DFT results

Bi4Se2S3Te in Cm by PET-OMat-S+D3(BJ) (machine-learned potential) => mean atomic volume 28 Å^3/atom
PdNiSi2 in P21/m by PBE => mean atomic volume 14 Å^3/atom
Sn2Ge4Te3Se3 in Cm by LDA => mean atomic volume 26 Å^3/atom
Hf3ZrC4 in Pm-3m by SevenNet-l3i5 (machine-learned potential) => mean atomic volume 13 Å^3/atom
In2NAs in P-4m2 by PBEsol => mean atomic volume 21 Å^3/atom
Ga3AsSb2 in Imm2 by PBEsol => mean atomic volume 26 Å^3/atom
Li4S3O in P3m1 by MACE-MPA-0 (machine-learned potential) => mean atomic volume 15 Å^3/atom
wurtzite gallium monophosphide by PBEsol => mean atomic volume 20 Å^3/atom; vs measured: GaP (F-43m): volume 20.24 Å³/atom (diffraction)